Simulation summary

compound & symmetry & case & theory & remark & result & expt. \\
\hline
Zr$_9$V$_3$ReSi & No. 194 & - & DFT-PBE & - & volume 20.0 Å³ per atom & - \\
ferroselite (iron diselenide) & - & - & MS2 & - & computed smallest direct gap 1.480 eV & - \\
LuInTa$_2$O$_8$ & No. 3 & under biaxial strain of -1.5% in the (001) plane & HSE06@PBE & - & computed band gap 5.59 eV & - \\
Ge$_3$Si$_{11}$ & No. 160 & +0.5% uniaxial strain parallel to [0001] & SevenNet-l3i5 (machine-learned potential) & - & energy relative to the unstrained cell 0.210 meV/atom; uniaxial stress, positive in tension 0.635 GPa & - \\
In$_3$Al$_3$P$_2$Sb$_4$ & No. 156 & pressurized to 1 GPa & DFT-PBEsol & - & computed band gap 0.00 eV & - \\
SnGeHf$_2$O$_8$ & No. 35 & - & DFT-PBE & - & volume 12.0 Å³ per atom & - \\
SnPbSeTe & No. 6 & - & HSE06@PBE & doubtful: the step to a band edge, which was taken from another method's bands, may not hold here & computed band gap 0.38 eV & - \\
WMoS2Se2 & P3m1 & +2% biaxial strain in the (0001) plane, other dimensions held & PBE+D3(BJ) & - & energy relative to the unstrained cell 11.63 meV/atom; mean in-plane stress, positive in tension 4.828 GPa & - \\
Cd$_2$ZnSeTe$_2$ & No. 44 & under biaxial strain of +2% in the (100) plane & DFT-PBEsol & - & volume 30.7 Å³ per atom & - \\
RuPdSi$_4$ & No. 166 & under biaxial strain of -0.5% in the (0001) plane & DFT-PBE & - & lattice constant a 3.874 Å; lattice constant c 43.23 Å; density 5.672 g/cm³; mean distance to the nearest neighbour 2.453 Å; shortest distance from Si to its first shell of neighbours 2.403 Å; longest distance from Si to its first shell of neighbours 2.672 Å & - \\
Cd$_3$SeTe$_2$ & No. 139 & - & DFT-PBEsol & - & density 7.245 g/cm³; mean distance to the nearest neighbour 2.869 Å; lattice constant a 4.166 Å; lattice constant c 17.74 Å; mean distance from the Cd site to its 6 nearest neighbours 2.951 Å & - \\
ZrTi$_3$Si$_2$Ge$_2$ & No. 6 & - & LAK & doubtful: it includes the strain energy of another functional's geometry & formation energy -0.66 eV per atom & - \\
GeSSe & P3m1 & - & rSCAN & doubtful: it includes the strain energy of another functional's geometry & formation energy -0.19 eV per atom & - \\
Ti$_2$Ni$_2$AlP & No. 160 & - & PET-OMat-S (machine-learned potential) & - & lowest optical phonon at the zone centre (negative if imaginary) 144.3 cm⁻¹ & - \\
CaHgCl$_4$ & - & two-dimensional (2D) nanosheet & rSCAN & - & electron affinity 4.80 eV & - \\
cubic cadmium fluoride & - & pressurized to 12 GPa & DFT-PBEsol & - & hole mass (harmonic mean over directions) 2.854 m_e & - \\
beta-cristobalite silica & No. 122 & pressurized to 5 GPa & non-SCC DFTB (tight binding) & - & volume 11.5 Å³ per atom & SiO2 (P3121) at ambient pressure: volume = 12.62 Å³/atom (diffraction) \\
Ga$_6$N$_5$P & No. 8 & under biaxial strain of +1% in the (001) plane & DFT-PBE & - & energy relative to the unstrained cell 2.167 meV/atom; mean in-plane stress, positive in tension 2.695 GPa & - \\
TaTi$_2$SnSe$_8$ & No. 10 & shear strain of +3.38% between the [100] and [010] directions & SCAN & - & computed band gap 0.00 eV & - \\
MoSe2 & - & sheet, -0.5% biaxial strain in its plane & CHGNet 0.3.0 (machine-learned potential) & - & lowest optical phonon at the zone centre (negative if imaginary) 121.3 cm⁻¹ & - \\
CdCl$_2$ (cadmium chloride) & No. 115 & - & PET-MAD-S 1.6+D3(BJ) (machine-learned potential) & - & formation energy -1.31 eV per atom & CdCl2 (R-3m): formation enthalpy = -391.5 kJ/mol (298 K) \\
ReS6Se2V3 & P3m1 & on the lattice of Mo3ReS6Se2 & vdW-DF & - & density of states within about 0.4 eV of the Fermi level 0.534 states/eV per atom; spin polarisation near the Fermi level -16.88 %; largest spin moment on one atom 0.868 μB & - \\
NbCo$_2$ & No. 194 & - & PET-OMat-S (machine-learned potential) & - & volume 12.7 Å³ per atom & NbCo2 (Fd-3m): volume = 12.95 Å³/atom (diffraction) \\
CaMgF$_4$ & No. 36 & - & DFT-PBE & - & formation energy -3.65 eV per atom & - \\